Formula, Space group, System, Method, Result, observed
TaMoCo6, P-6m2, "double counting: fixed, kelvin: 600", r2SCAN+DMFT at 600 K with a fixed double counting, magnetic-ion PDOS normalized to the total DOS at the poorer DMFT gap edge (0 when the gap is absent or determined by a wide band) 0.00 %, -
LaMg2Cu2, C2/m, -, r²SCAN, ρ 4.80 g/cm³; energy relative to the most stable decomposition products 13 meV atom⁻¹; cohesive energy 3.18 eV/atom; DOS at the Fermi level 0.49 per eV per atom, -
Co2Te3O8, C2/c, (110) surface, r²SCAN, specific surface energy 0.41 J/m², -
ZrZnGa2, "P4/mmm, #123", -, r²SCAN, magnetic moment 0.00 μ_B/atom, -
Mn3Os5, "Cmmm, #65", "double counting: fixed, bands: pbesol, kelvin: 600", "PBEsol+DMFT at 600 K with a fixed double counting, paramagnetic", DMFT spectral gap in the paramagnetic state 0.0 eV; ratio of the DMFT effective mass to the band mass 2.60; Sommerfeld constant per formula unit calculated within DMFT 69.2 mJ/(mol K²); DMFT persistent local moment 1.84 μ_B; highest DMFT-calculated instantaneous local moment along the quantization axis 2.66 μ_B, -
Ba2MnO4, "I4/mmm, #139", -, PBEsol+DMFT at 600 K, magnetic-ion PDOS normalized to the total DOS at the poorer DMFT gap edge (0 when the gap is absent or determined by a wide band) 54 %; average long-lived magnetic moment of the Mn atoms from DMFT 2.97 μ_B, -
NaPt6Ge4, P-6m2, "wavelength: 633, thickness: 10", r²SCAN, minimum plasma frequency over polarization directions 3.23 eV; second-largest principal plasma energy ħω_p as a fraction of the largest 0.81; reflectivity at 633 nm 52 %; −Re(ε)/Im(ε) at a wavelength of 633 nm 0.00; CIE 1976 lightness (L*) 74; CIE a* 5, -
Na2SO4, Cmcm, -, r²SCAN, volume per atom 12.3 Å^3/atom, volume 12.57 Å³/atom (diffraction)